Simulation summary

Q: What does PW91 give for wurtzite gallium(III) antimonide in P63mc (remark: doubtful: the gap is so narrow that the bands may be crossed or inverted)?
A: The calculated E_g^dir is 0.088 eV.
When GaSb (P63mc) is measured, the band gap is 0.84 eV (nanostructure, monochromated valence EELS onset).

Task: estimate the r2SCAN meta-GGA result for trigonal ZrSnS3Se in P3m1.
Answer: calculated E_g^dir 1.413 eV

Q: What does revPBE give for MgCdZn2O4 in P3m1 (-3% uniaxial strain along [1-100])?
A: The calculated E_g^dir is 0.511 eV.

Task: estimate the GGA-PBEsol result for γ-tin(IV) nitride.
Answer: calculated E_g^dir 0.472 eV
As measured, it has a band gap of 1.55 eV (γ, spinel).

Task: estimate the GGA-PBEsol result for rhombohedral Ba2BiTaO6 (-2% equibiaxial strain in (0001)).
Answer: calculated E_g^dir 2.509 eV
Measurements on Ba2BiTaO6 (R-3) find a band gap of 3.2 eV (film, 40 nm, optical absorption).

Q: What does HSE06@PBE give for tetragonal zirconium oxide sulfide?
A: The calculated E_g^dir is 1.880 eV.

Task: estimate the HSE06 hybrid DFT result for tetragonal ScNO4 in I41/amd.
Answer: calculated E_g^dir 5.469 eV

Task: estimate the HSE06@PBE result for NaLuS2 in R-3m (+3.6% shear strain between [1-100] and [11-20]).
Answer: calculated E_g^dir 4.282 eV

Task: estimate the GGA-PBE result for tetragonal Ba2TiSnO6 in P4/mmm (-3% equibiaxial strain in (110)).
Answer: calculated E_g^dir 1.916 eV

Q: What does GW (G0W0@PBE) give for cubic indium(III) fluoride (InF3) in Pm-3m?
A: The calculated E_g^dir is 7.707 eV.
Measurements on InF3 (R-3c) find a band gap of 8.2 eV.

Task: estimate the HSE06@PBE result for orthorhombic MgGeSb2 in Pna21.
Answer: calculated E_g^dir 0.984 eV

Q: What does HSE06@PBE give for tetragonal BaHfO2S in P4/mmm (under 3 GPa)?
A: The calculated E_g^dir is 3.755 eV.

Task: estimate the GGA-PBE result for tetragonal PbGeSi14 in P-42m (-2% equibiaxial strain in (100)) (remark: doubtful: the gap is so narrow that the bands may be crossed or inverted).
Answer: calculated E_g^dir 0.052 eV

Task: estimate the GW (G0W0@PBE) result for tetragonal Ti2CO2 in I-4m2 (+3% uniaxial strain parallel to [100]).
Answer: calculated E_g^dir 1.701 eV

Q: What does DFT-LDA give for monoclinic silver orthothioarsenite (Ag3AsS3) in C2/c (-3% uniaxial strain parallel to [001])?
A: The calculated E_g^dir is 1.249 eV.
When unstrained Ag3AsS3 (R3c) is measured, the smallest direct gap is 2.17 eV (optical absorption).

Task: estimate the GGA-PBEsol result for rhombohedral GaGeInO4 in R3m.
Answer: calculated E_g^dir 1.683 eV

Q: What does GGA-PBEsol give for ScLuAl2O6 in P21/c?
A: The calculated E_g^dir is 3.036 eV.

Q: What does DFT-LDA give for Ba2HfS4 in I4/mmm?
A: The calculated E_g^dir is 0.866 eV.

Task: estimate the GGA-PBEsol result for tetragonal LuSc2AlN4 in I4/mmm (under 6 GPa) (remark: doubtful).
Answer: calculated E_g^dir 0.238 eV

Task: estimate the HSE06 hybrid DFT result for cubic barium titanium oxide in Pm-3m (Pm-3m starting model).
Answer: calculated E_g^dir 3.154 eV
In the lab, it shows a band gap of 3.41 eV (thermal gap from high-temperature equilibrium conductivity (above 600 C), conductivity minimum vs PO2).

Task: estimate the GGA-PBE result for hexagonal zinc telluride in P63mc (remark: doubtful).
Answer: calculated E_g^dir 1.090 eV
When ZnTe (P63mc) is measured, the band gap is 2.3 eV (nanostructure, micro-photoluminescence of single nanowires at room temperature).

Task: estimate the GW (G0W0@PBEsol) result for InAlN2 in P3m1.
Answer: calculated E_g^dir 1.775 eV
Experimentally, Al0.5In0.5N (alloy, wurtzite, P63mc) has an optical gap of 2.56 eV (film, sputtered on sapphire, degenerate n-type 10^20-10^21 cm-3, Burstein-Moss shifted).

Task: estimate the mBJ result for tetragonal germanium oxide.
Answer: calculated E_g^dir 3.530 eV
In experiments on it, the band gap is 4.68 eV (rutile, 10 K, optical absorption).

Q: What does GW (G0W0@PBE) give for SiSn in F-43m (+2% uniaxial strain along [111], other dimensions held)?
A: The calculated E_g^dir is 0.690 eV.

Task: estimate the PBEsol0 result for SrCeO3 in P3m1 (-2% biaxial strain in the (0001) plane).
Answer: calculated E_g^dir 4.423 eV

Task: estimate the optB88-vdW result for tetragonal Sr2TiSnO6 in I4/m (+2.4% equibiaxial strain in (001)).
Answer: calculated E_g^dir 2.441 eV

Q: What does HSE06@PBE give for BaMg2P2 in P-3m1 (+1.5% biaxial strain in the (0001) plane)?
A: The calculated E_g^dir is 2.588 eV.

Task: estimate the r2SCAN+D3(BJ) result for monoclinic ZnC2S4 in P21/c (-1% uniaxial strain parallel to [001]) (remark: doubtful: the gap is so narrow that the bands may be crossed or inverted).
Answer: calculated E_g^dir 0.198 eV

Task: estimate the mBJ result for monoclinic GeSiS2Se2 in C2.
Answer: calculated E_g^dir 2.377 eV

Task: estimate the r2SCAN meta-GGA result for trigonal CdSnPbBr6 in P312 (under 8 GPa).
Answer: calculated E_g^dir 1.454 eV

Q: What does PBE0@PBE give for GeBiSbSe4 in Cm?
A: The calculated E_g^dir is 0.749 eV.

Task: estimate the HSEsol result for orthorhombic TiWO5 in Pmn21 (+0.5% equibiaxial strain in (001)).
Answer: calculated E_g^dir 3.249 eV